DFT results

According to DFT (PBEsol), NaMgAs (space group P-6m2) has a V/N of 25.6 Å^3/atom. When NaMgAs (P4/nmm) is measured, the volume is 23.26 Å³/atom (diffraction).
According to PET-OMat-S (machine-learned potential), LuTaSe₄ (space group P2/c, #13) has a V/N of 24.8 Å^3/atom.
According to DFT (PBEsol), Hf₂Zr₄Ga₃N₃ (space group P1, #1) has a V/N of 15.6 Å^3/atom.
At the SevenNet-0 (machine-learned potential) level, YAlF6 (space group Fm-3m) (remark: without LO-TO splitting) shows a top zone-centre optical mode of 629 cm^-1.
According to r2SCAN meta-GGA, InGaAl₄P₂As₄ (space group Cm, #8) has a density of 3.961 g/cc, a mean nearest-neighbor separation of 2.413 Å, an a of 6.951 Å, a lattice parameter b of 12.03 Å, a lattice constant c of 6.950 Å and a β angle of the conventional unit cell of 109.3 °.
At the r2SCAN meta-GGA level, Li₃Tl₂Br₅ (space group C2/m, #12) (-0.5% biaxial strain in the (001) plane) shows an a of 14.55 Å, a lattice parameter b of 4.197 Å, a lattice constant c of 10.19 Å, a density of 4.976 g/cc, a mean nearest-neighbor separation of 2.703 Å and a shortest Br nearest-neighbour distance of 2.495 Å.
At the DFT (PBEsol) level, SrLuCuSe₂S (space group Cmc2₁, #36) (remark: doubtful) shows a static dielectric constant κ of 16.1.
According to PET-OMat-S (machine-learned potential), Cr7Ge (space group Pm-3) (-0.5% biaxial strain in the (001) plane) has a strain energy Es of 0.839 meV/atom and a ⟨σ∥⟩ (tension positive) of -2.250 GPa.